At the PET-OMat-S (machine-learned potential) level, trigonal NiPtRu2 (P3m1) (remark: without LO-TO splitting) shows a highest-frequency Γ mode without LO–TO splitting of 270 cm-1.

At the DFT (PBE) level, trigonal ZnMgSe2 (P3m1) (under uniaxial strain of -1% in the [1-100] direction) (remark: without LO-TO splitting) shows a highest-frequency Γ mode without LO–TO splitting of 284 cm-1.

According to Stillinger-Weber (force field), CdHgTe2 (Pmn21) (remark: without LO-TO splitting) has a highest-frequency Γ mode without LO–TO splitting of 198 cm-1.

As measured, Sn (β-Sn, I41/amd) has a highest zone-centre phonon of 126.6 cm⁻¹ (Γ5 mode, zero-pressure value of fit to pressure data, Raman spectroscopy). At the MACE-MPA-0 (machine-learned potential) level, hcp elemental tin (P6_3/mmc) (remark: without LO-TO splitting) shows a highest-frequency Γ mode without LO–TO splitting of 80 cm-1.

At the DFT (PBEsol) level, cubic CaSnO3 (calcium metastannate) (Pm-3m) (using the CaTiO3 cell parameters) (remark: without LO-TO splitting) shows a highest-frequency Γ mode without LO–TO splitting of 959 cm-1.

According to PET-MAD-S 1.6+D3(BJ) (machine-learned potential), orthorhombic Au2LiKS2 (Amm2) (+1.6% equibiaxial strain in (001)) (remark: without LO-TO splitting) has a highest-frequency Γ mode without LO–TO splitting of 339 cm-1.

At the DFT (PBEsol) level, orthorhombic PbMgS2 (Pmmn) (under uniaxial strain of +2% in the [100] direction) (remark: without LO-TO splitting) shows a highest-frequency Γ mode without LO–TO splitting of 266 cm-1.

According to DFT (PBEsol), trigonal In3BN4 (P3m1) (remark: without LO-TO splitting) has a highest-frequency Γ mode without LO–TO splitting of 1156 cm-1.

As measured, BN (zinc blende, F-43m) at ambient pressure has a highest zone-centre phonon of 1055 cm⁻¹ (UV Raman). According to DFT (PBEsol), cubic boron nitride (pressure: 1.5 GPa) (remark: without LO-TO splitting) has a highest-frequency Γ mode without LO–TO splitting of 1052 cm-1.

According to rVV10, monoclinic PdSeS (P2_1/c) (under uniaxial strain of -1% in the [001] direction) (remark: without LO-TO splitting) has a highest-frequency Γ mode without LO–TO splitting of 400 cm-1.

According to MACE-MPA-0 (machine-learned potential), tetragonal CdZr2 (I4/mmm) (remark: without LO-TO splitting) has a highest-frequency Γ mode without LO–TO splitting of 170 cm-1.

Measurements on AlAs (F-43m) find a highest zone-centre phonon of 363 cm⁻¹ (zinc blende, Raman). At the TPSS level, zincblende aluminium arsenide (F-43m) (remark: without LO-TO splitting) shows a highest-frequency Γ mode without LO–TO splitting of 349 cm-1.

At the DFT (PBEsol) level, trigonal Zn2Cd2S3Se (P3m1) (+1% equibiaxial strain in (0001)) (remark: without LO-TO splitting) shows a highest-frequency Γ mode without LO–TO splitting of 329 cm-1.

Measurements on CdS (F-43m) find a highest zone-centre phonon of 246 cm⁻¹ (film, 4.1 nm, 100 K, in situ resonant Raman). At the r2SCAN+D4 level, hawleyite (cadmium monosulfide) (remark: without LO-TO splitting) shows a highest-frequency Γ mode without LO–TO splitting of 233 cm-1.

According to DFT (PBEsol), monoclinic Sn3CO8 (C2) (remark: without LO-TO splitting) has a highest-frequency Γ mode without LO–TO splitting of 1165 cm-1.

According to PET-OMat-S (machine-learned potential), hexagonal SnSb (tin antimonide) (P6/mmm) (remark: without LO-TO splitting) has a highest-frequency Γ mode without LO–TO splitting of 111 cm-1.